When trigonal Ni₅Al₆(011̄4) (P3̄m1, No. 164) (ISPIN = 1) is calculated with r2SCAN meta-GGA, the electron work function is 4.7 eV.

We ran HSE06 hybrid DFT on ZrNCl (R-3m) and found that its calculated direct band gap is 3.18 eV and its calculated band gap with SOC is 2.72 eV. In the lab, it shows a smallest direct gap of 3.4 eV (at an unstated temperature, by optical absorption) and a band gap of 2.5 eV.